First-principles data

According to HISS, α-MoB₂ (+1% [1-100] uniaxial strain) has an average volume per atom of 8.5 Å3/atom. When unstrained MoB2 (P6/mmm) is measured, the volume is 8.36 Å³/atom (diffraction).
At the DFT (LDA) level, hexagonal CrZr₆Sb₂ (P-62m, no. 189) shows a calculated band gap of 0.00 eV.
At the WC level, cubic PbCuAgY (F-43m, no. 216) shows a formation energy of -0.25 eV/atom.
At the PET-OMat-S (machine-learned potential) level, tetragonal Ga₃Co₂Fe (P4/mmm, no. 123) shows an average volume per atom of 12.0 Å3/atom.
According to r2SCAN+SOC, tetragonal Pt₄Ru₅ (I4/mmm, no. 139) (+3% [110] uniaxial strain) has an average DOS within approximately ±0.2 eV of the Fermi level of 0.867 states/eV per atom, a ΔE vs. the undeformed cell of 13.94 meV per atom and a uniaxial stress σ (positive in tension) of 10.44 GPa.
According to DFT (LDA), tetragonal AlIn₂YN₄ (P4/mmm, no. 123) (remark: doubtful: it includes the strain energy of another functional's geometry) has a formation energy of -0.66 eV/atom.
At the rVV10 level, TaWSSe3 (P-3m1) (remark: without LO-TO splitting) shows an ω_max(Γ) of 382 cm^-1.
At the r2SCAN+rVV10 level, trigonal TiZrSe₂Te₂ (P3m1, no. 156) (at 4.5 gigapascals) shows an average DOS within approximately ±0.2 eV of the Fermi level of 0.308 states/eV per atom.
At the MEAM (force field) level, V3Co (Pm-3n) (+1% biaxial strain in the (110) plane) shows a ΔE vs. the undeformed cell of 2.190 meV per atom and an avg. in-plane stress (+ = tension) of 2.713 GPa.
At the DFT-PBEsol level, tetragonal InRh₂Mn (P4/mmm, no. 123) (ε_biax = +2% in the (001) plane, all other strains zero) shows a calculated band gap of 0.00 eV.
According to DFT-HSE06, tetragonal Na₄TeO₅ (I4, no. 79) (-0.5% equibiaxial strain in (110)) has an average volume per atom of 12.8 Å3/atom. When unstrained Na4TeO5 (P-1) is measured, the volume is 11.88 Å³/atom (diffraction).
At the WC level, rhombohedral AlRuIn₂O₆ (R-3, no. 148) (with the lattice vectors of Bi₂RuAlO₆) shows a magnetic moment of 0.10 μB/atom.